Q: What does HSE06 give for Ag2ZnSiO4 [No. 7] (+1% axial strain in the [001] direction)?
A: The calculated min. direct gap is 2.312 eV, the strain energy Es is 0.309 meV per atom and the uniaxial stress (tension positive) is 0.750 GPa.

Q: What does HISS give for Y2PtCu [No. 38]?
A: The calculated E_gap is 0.0 eV.

Task: estimate the optB88-vdW result for NbCo3Si4 [No. 146].
Answer: electronic DOS in a window of about ±0.2 eV centered on the Fermi energy 0.840 states/eV per atom

Task: estimate the r²SCAN result for 2H-barium nickelate (biaxially strained by +1% in the (0001) plane).
Answer: lattice constant a 5.706 Å, unit-cell edge length c 4.767 Å, ρ_calc 6.030 g/cm3, average nearest-neighbour interatomic distance 2.067 Å, d_min(Ba–first shell) 2.860 Å and first-shell Ba bond distance (max.) 3.020 Å
Experimentally, unstrained BaNiO3 (hexagonal, P63/mmc) has a = 5.629, c = 4.811 Å.

Q: What does PET-OMat-S+D3(BJ) (machine-learned potential) give for CsSrBiBr6 [No. 149] (remark: without LO-TO splitting)?
A: The highest optical phonon frequency at Γ is 158 cm-1.

Q: What does GAM give for CuAlS2 (copper aluminum disulfide) [No. 194] (remark: without LO-TO splitting)?
A: The highest optical phonon frequency at Γ is 463 cm-1.
Experimentally, CuAlS2 (I-42d) has a highest zone-centre phonon of 446 cm⁻¹ (single crystal, 300 K, Raman scattering).

Task: estimate the PBEsol+D3(BJ) result for Ba2CaAl [P4mm].
Answer: calculated E_gap 0.0 eV

Task: estimate the r²SCAN result for Li2InGaSe4 [I-4] (at 1.5 GPa).
Answer: calculated E_gap 2.5 eV

Q: What does r²SCAN give for Ta4FeCo [No. 97]?
A: The atomic volume is 15 A^3/atom.

Task: estimate the r²SCAN result for chalcopyrite copper indium diselenide (-1.6% axial strain in the [110] direction).
Answer: frequency of the lowest Γ-point optical mode (negative values denote imaginary frequencies) 57.51 cm-1, κl,avg (300 K) 7.580 W/m-K, lattice thermal conductivity perpendicular to the c axis at 300 K 7.501 W/m-K, lattice thermal conductivity parallel to c (300 K) 7.737 W/m-K and κl,avg (300 K, no isotope scattering) 7.624 W/m-K
Experiment gives unstrained CuInSe2 (chalcopyrite, I-42d) a thermal conductivity of 0.086 W/(cm K), a thermal conductivity of 0.09 W/(cm K) and a thermal conductivity of 3.7 W/(m K) (300 K).

Q: What does r²SCAN give for Li6InSn [P-6m2] (on the lattice of Mg6InSn)?
A: The electron-phonon resistivity at 300 K is 58 μΩ-cm.

Task: estimate the r²SCAN result for KLaTi2O6 [No. 12] (uniaxial [010] strain of +2%, laterally clamped).
Answer: calculated min. direct gap 3.970 eV

Q: What does SevenNet-0 (machine-learned potential) give for LaAuPd2 [No. 160]?
A: The atomic volume is 22 A^3/atom.

Q: What does PBEsol give for Hf4AgSnN2 [P-6m2]?
A: The electron-phonon resistivity at 300 K is 26 μΩ-cm.

Task: estimate the HSE06 result for NiZrF6 [No. 166] (keeping the PdZrF6 lattice).
Answer: total magnetic moment per atom 0.2 μB/atom

Task: estimate the TPSS result for Na2TlPS4 [No. 121].
Answer: calculated min. direct gap 3.076 eV

Q: What does SevenNet-l3i5 (machine-learned potential) give for CdGdPtGe2 [I-4m2]?
A: The frequency of the lowest Γ-point optical mode (negative values denote imaginary frequencies) is 31.08 cm-1.

Task: estimate the PET-OMat-S (machine-learned potential) result for ordered Mg0.4Cd0.6S [No. 166].
Answer: E_form -0.9 eV/atom

Q: What does r²SCAN give for Co2GaGe2 [No. 164]?
A: The E_form is -0.1 eV/atom.

Task: estimate the LDA result for Ga3AlP2Sb2 [R3m].
Answer: atomic volume 24 A^3/atom

Task: estimate the SCAN+rVV10 result for TlGaSSe [No. 12] (uniaxial [100] strain of +3%, laterally clamped).
Answer: calculated E_gap 0.7 eV

Q: What does N12 give for MgHf2Au3 [No. 123]?
A: The atomic volume is 18 A^3/atom.

Q: What does PBEsol give for Ga4AlP3As2 [No. 160] (biaxially strained by +1.5% in the (10-10) plane) (remark: without LO-TO splitting)?
A: The highest optical phonon frequency at Γ is 414 cm-1.

Task: estimate the rev-vdW-DF2 result for Ge2SeTe [R3m] (remark: doubtful: the gap is so narrow that the bands may be inverted).
Answer: harmonic average of the effective mass of holes over crystal directions 0.303 m₀